DFT results

DFT (r2SCAN) predicts that rhombohedral TlVF6 [R-3m] has a total magnetic moment per atom of 0.00 μB/atom.
DFT (r2SCAN) gives Sr2BN2F [P4/nmm] a volume per atom of 15.9 A^3/atom. As measured, Sr2BN2F (Pnma) has a volume of 16.40 Å³/atom (diffraction).
rev-vdW-DF2 predicts that half-Heusler LiMgSb [F-43m] has a density of 3.48 g/cc and a signed distance to the hull of all other phases (positive above) of -81 meV/atom.
PBEsol+DMFT at 600 K, paramagnetic predicts that Li5Ni3O8 [R-3m] (double counting: following, kelvin: 600) has a computed paramagnetic-phase band gap from dynamical mean-field theory of 0.0 eV, an effective mass enhancement from dynamical mean-field theory of 1.7, a γ per formula unit (DMFT) of 44.4 mJ/(mol K²), a maximum persistent local moment μ_loc (one Cartesian component, paramagnetic DMFT) of 0.4 Bohr magnetons and a largest unscreened (instantaneous) local moment along one axis within DMFT of 1.23 Bohr magnetons.